In experiments on NaClO4 (Cmcm), the density is 2.5 g/cm³ (orthorhombic, single crystal). When orthorhombic NaClO4 (space group #63) is calculated with vdW-DF-cx, the density is 2.43 g/cc and the ΔE vs. competing phases is 73 meV atom⁻¹.

When KAgSe (space group #187) (element: K) is calculated with PBEsol, harmonic, the PBEsol frequency of the lowest zone-center optical mode (imaginary given as negative) is 75 cm^-1, the highest Γ-point phonon frequency without LO-TO splitting (PBEsol) is 162 cm^-1, the lowest phonon frequency at cell-doubling q-points (PBEsol, negative if imaginary) is 38 cm^-1, the GGA-PBEsol frequency of the leading phonon instability (negative, 0 if absent) is 0 cm^-1, the upper edge of the PBEsol phonon spectrum is 198 cm^-1 and the centroid of the PBEsol phonon density of states is 103 cm^-1.

We ran r2SCAN meta-GGA on Fe4GeN5 (space group #1) and found that its density is 5.41 g/cc, its ΔE vs. competing phases is 44 meV atom⁻¹, its energy of cohesion is 4.75 eV per atom and its D(EF) is 0.12 per eV per atom.

We ran r2SCAN meta-GGA on AgAsSe2 (space group C2/c) and found that its total magnetic moment per atom is 0.00 Bohr magnetons per atom.

We ran r2SCAN+rVV10 on Hf3As4P2S6 (space group #12) and found that its V/N is 23.4 Å3/atom.

We ran r2SCAN meta-GGA on La2Pd2BiSb (space group #156) and found that its calculated band-gap energy is 0.00 eV.

We ran r2SCAN+D4 on ScZr4Cl5 (space group P-1) and found that its V/N is 22.9 Å3/atom.

When AgRhS2 (space group #166) is calculated with HSE06 hybrid DFT, the calculated band-gap energy is 1.61 eV.

When YMgIr4B4 (space group #22) (no spin) is calculated with r2SCAN meta-GGA, the V/N is 14.2 Å3/atom.

When Li-aegirine (LiFeSi2O6) (space group #15) is calculated with HSE06 hybrid DFT, the max. atomic moment is 4.00 Bohr magnetons and the saturation magnetisation μ_0M_s is 0.00 T.

We ran r2SCAN meta-GGA on CrVTe2I (space group Pnma) and found that its density is 5.74 g/cc and its energy of cohesion is 3.36 eV per atom.

We ran r2SCAN+rVV10 on (NH4)2BeF4 (space group #62) and found that its density is 1.78 g/cc, its ΔE vs. competing phases is -14 meV atom⁻¹ and its energy of cohesion is 3.88 eV per atom.

When LaWRu4Ge3 (space group #107) is calculated with r2SCAN meta-GGA, the density is 10.41 g/cc, the ΔE vs. competing phases is 20 meV atom⁻¹, the energy of cohesion is 5.87 eV per atom and the D(EF) is 0.41 per eV per atom.

We ran HSE06 hybrid DFT on RbBaCuC4 (space group #160) and found that its formation enthalpy is 0.29 eV per atom.

We ran r2SCAN+rVV10 on KAuBr4 (space group #15) and found that its total magnetic moment per atom is 0.00 Bohr magnetons per atom.

When NaNbTe2 (space group #194) is calculated with r2SCAN+rVV10, the formation enthalpy is -0.77 eV per atom.

When Hf2Ir2PbBi (space group #115) is calculated with r2SCAN meta-GGA, the rigidity modulus is 43 GPa and the modulus of elasticity is 118 GPa.

We ran r2SCAN meta-GGA on Y4Pt7Ge6 (space group Im-3m) and found that its total magnetic moment per atom is 0.00 Bohr magnetons per atom.

When SnGeTe2 (space group #6) is calculated with r2SCAN+rVV10, the V/N is 30.1 Å3/atom.

We ran r2SCAN meta-GGA on Mn3GaB (space group #221) and found that its V/N is 13.1 Å3/atom.

When LiNi3Fe2O8 (space group #8) is calculated with r2SCAN meta-GGA, the density is 5.13 g/cc and the energy of cohesion is 4.81 eV per atom.

We ran DFT (PBE) on TiMnIr2 (space group #225) and found that its density is 13.82 g/cc, its ΔE vs. competing phases is 46 meV atom⁻¹, its energy of cohesion is 6.51 eV per atom and its D(EF) is 0.14 per eV per atom.

When MgB2Se4 (space group I-4) is calculated with r2SCAN+rVV10, the total magnetic moment per atom is 0.00 Bohr magnetons per atom.

When K3O(NO3) (space group R3m) is calculated with HSE06 hybrid DFT, the calculated smallest direct band-gap energy Eg,dir is 1.28 eV.

When NbS2IBr (space group #2) is calculated with r2SCAN+rVV10, the total magnetic moment per atom is 0.00 Bohr magnetons per atom.

When Ta2Co3Si (space group #166) is calculated with r2SCAN meta-GGA, the V/N is 12.5 Å3/atom.

When LaMnGe (space group #129) is calculated with r2SCAN meta-GGA, the calculated band-gap energy is 0.00 eV.

When TlLuZr2S6 (space group #193) is calculated with HSE06 hybrid DFT, the calculated band-gap energy is 1.90 eV.

We ran r2SCAN+rVV10 on GeSiH2Cl6 (space group #26) and found that its density is 2.20 g/cc, its ΔE vs. competing phases is 35 meV atom⁻¹ and its energy of cohesion is 3.15 eV per atom.

In the lab, CoRhAs (Pnma) shows a volume of 12.99 Å³/atom (diffraction). When CoRhAs (space group #62) is calculated with DFT (PBE), the V/N is 13.2 Å3/atom.

When CaAlF5 (C2/c) is measured, the volume is 13.09 Å³/atom (diffraction). When CaAlF5 (space group #20) is calculated with r2SCAN meta-GGA, the V/N is 12.4 Å3/atom.

When CsZnGaF6 (space group #74) is calculated with DFT (PBE), the calculated smallest direct band-gap energy Eg,dir is 3.96 eV.